Computed values

Y-Pd-Ni-Zn compound Y4PdNi2Zn (R-3m) by HISS+SOC -> calculated band gap 0.0 eV
Ti2V4MoWGe4 (Cm), on the lattice of Ti2V4MoWSi4 by r²SCAN -> average nearest-neighbour interatomic distance 2.540 Å, avg. NN distance at the Ge site (12 neighbors) 2.708 Å
V4Cr (R-3m), -3% uniaxial strain along [0001], other dimensions held by PBEsol -> near-Fermi-level density of states (DOS, window half-width ≈ 0.2 eV) 1.402 states/eV per atom, strain energy 10.62 meV atom⁻¹, uniaxial stress σ (positive in tension) -8.545 GPa
ZrAu3 (Pmmn), +1.5% biaxial strain in the (010) plane by r²SCAN -> unit-cell parameter a 4.913 Å, lattice parameter b 6.028 Å, cell length c 4.989 Å, ρ 15.33 g/cm3, average nearest-neighbour interatomic distance 2.889 Å, shortest bond length from Au to its first coordination sphere 2.884 Å; vs observed: ZrAu3 (Pmmn): a = 4.802 Å (polycrystal, X-ray Rietveld refinement, on the paper's own axes)
Ru-Pt-Al compound Ru2PtAl3 (Cmmm) by LDA (remark: doubtful: the average over energy may be far from the value at the Fermi level itself, and can even change the other way) -> near-Fermi-level density of states (DOS, window half-width ≈ 0.2 eV) 0.282 states/eV per atom
UCo2Ge2 (I4/mmm), +2.4% biaxial strain in the (001) plane by OFR2 (remark: doubtful) -> calculated band gap 0.0 eV; vs observed: unstrained UCo2Ge2 (LT, ThCr2Si2 type, I4/mmm): band gap 0 eV (a metal, no gap)
GaVO4 (Cmcm), -0.75% uniaxial strain along [100] by DD-RSH-CAM -> calculated band gap 6.4 eV
SrS3 (strontium sulfide) (P-42_1m) by PBEsol -> atomic volume 21 Å³/atom
CrO (chromium oxide) (P4_2/mmc), -1.6% biaxial strain parallel to (001) by TASK -> electron effective mass m* 0.95 m_0
Ti3Te4 (titanium telluride) (R-3m) by PET-MAD-S 1.6 (machine-learned potential) (remark: doubtful: it includes the strain energy of another functional's geometry) -> ΔHf -0.5 eV/atom
In2Ga2PSb3 (P4mm) by PBEsol (remark: doubtful: the cells may differ in a second way, such as a distortion that only some of them made, so their differences needn't come from the stated change) -> R at 589 nm 69.20 %, 589 nm refractive index 2.908, extinction coefficient k at 589 nm 4.742, 193 nm refractive index 0.631, extinction coefficient k at 193 nm 2.248
ScAl3S4F4 (P3m1), in the unit cell of Al3GaS4F4 by HSE06+D3 -> calculated band gap 4.8 eV
1T-PdSe2, +2.4% [0001] uniaxial strain by LDA -> atomic volume 19 Å³/atom; vs observed: unstrained PdSe2 (Pbca): volume 21.20 Å³/atom (diffraction)
Cr2Se2ClI (Pmm2), +1% biaxial strain parallel to (001) by HSE12s -> magnetic moment per atom 1.0 μB/atom
Nb-Sn compound NbSn2 (I4/mmm) by r²SCAN -> near-Fermi-level density of states (DOS, window half-width ≈ 0.2 eV) 0.365 states/eV per atom, average band velocity magnitude at EF 6.247 10⁵ m/s, structural energy difference relative to the Fddd form 61.10 meV atom⁻¹
Li3AsO4 (P-43n), +3% biaxial strain in the (001) plane by rMGGAC -> hole effective mass (harmonic mean over directions) 1.944 m_0, median optical transition energy E_med 11.37 eV
Ta2TiSi2C5 (P3m1), P3m1 order with 30% unlike pairs by r²SCAN -> ρ 7.033 g/cm3, average nearest-neighbour interatomic distance 1.974 Å, unit-cell parameter a 3.236 Å, cell length c 27.39 Å
Ge3SSe3Te2 (P3m1), -2.4% biaxial strain parallel to (0001) by mBEEF -> near-Fermi-level density of states (DOS, window half-width ≈ 0.2 eV) 0.502 states/eV per atom
GaBr2 (C2/m), at 3 GPa by G0W0+BSE -> median optical transition energy E_med 7.461 eV
SnGeS2Se2 (Cm), (100)-plane biaxial strain: +2%, cell clamped out of plane by r2SCAN+D3(BJ) -> strain energy 9.045 meV atom⁻¹, mean in-plane stress σ∥ (positive = tensile) 3.134 GPa
rock-salt GeSe (Fm-3m), at 2 GPa by r2SCAN+rVV10 -> Voigt–Reuss–Hill shear modulus 53.73 GPa, Young's modulus (Voigt–Reuss–Hill average) 129.5 GPa, elastic stiffness coefficient c11 205.8 GPa, elastic stiffness coefficient c12 7.05 GPa, elastic stiffness coefficient c44 34.68 GPa, Voigt-Reuss-Hill Poisson ratio ν_VRH 0.205
CsAgCdSe2 (cesium silver cadmium selenide) (I-4m2), in the unit cell of CsAgCdTe2 by G0W0+BSE -> median optical transition energy E_med 4.822 eV
BaRuO3 (barium ruthenium oxide) (P2_1/m) by HSE06 -> atomic volume 14 Å³/atom; vs observed: BaRuO3 (R-3m): volume 13.78 Å³/atom (diffraction)
LiZn2GaS4 (lithium zinc gallium sulfide) (I-42m), -0.8% biaxial strain parallel to (100) by HSE06 -> cell length c 10.53 Å, ρ 3.526 g/cm3, average nearest-neighbour interatomic distance 2.311 Å, shortest bond length from S to its first coordination sphere 2.279 Å, d_max from S to its first coordination shell 2.395 Å, strain perpendicular to the (100) plane 0.858 %
Mg-Pt-Al compound MgPt5Al2 (I4/mmm) by EAM (force field) (remark: doubtful: it relaxed to a cell whose proportions differ from the given one's by over 8%; without LO-TO splitting) -> highest phonon wavenumber at q = 0 (without LO–TO splitting) 381 cm^-1
Cu3SbS4 (Amm2), ordered Ima2 structure by r²SCAN -> unit-cell parameter a 3.748 Å, lattice parameter b 8.303 Å, cell length c 9.582 Å
I2Br (C2), +1% [100] uniaxial strain by evGW0@r2SCAN (remark: doubtful: the step to a band edge, which was taken from another method's bands, may not hold here) -> calculated minimum vertical band gap 3.071 eV
GaAlPAs (Pmm2) by SevenNet-l3i5+D3(BJ) (machine-learned potential) -> atomic volume 21 Å³/atom
La2TaNbN4O2 (Pm) by LAK (remark: doubtful: it includes the strain energy of another functional's geometry) -> ΔHf -2.2 eV/atom
Yb-Co-In compound YbCoIn2 (Cmcm) by MACE-MPA-0 (machine-learned potential) -> atomic volume 22 Å³/atom
LiCa2CuO4 (lithium calcium copper oxide) (P4/mmm) by N12 -> atomic volume 11 Å³/atom
Y2Si2O7 (P2_1/m), +6.75% shear, axes [001] and [010] by HSE06 -> calculated minimum vertical band gap 7.102 eV